Simulation summary

At the PBE0 level, stishovite (SiO$_2$) shows a computed band gap of 8.06 eV. Measurements on it find an optical gap of 8.75 eV (single crystal, 290 K, optical absorption threshold).

At the HSE06@PBE level, Zn$_2$Mg$_2$S$_3$Se (P3m1, #156) shows a computed band gap of 2.90 eV.

At the PBE0@PBE level, InBa$_2$SbSe$_5$ (Cmc2$_1$, #36) (uniaxial strain ε = +2.25% along [001]) shows a computed band gap of 2.10 eV. Experimentally, unstrained InBa2SbSe5 (Cmc21) has a band gap of 1.92 eV (powder).

At the DFT (PBE) level, a sheet of Ta$_4$SeS shows a computed band gap of 0.00 eV.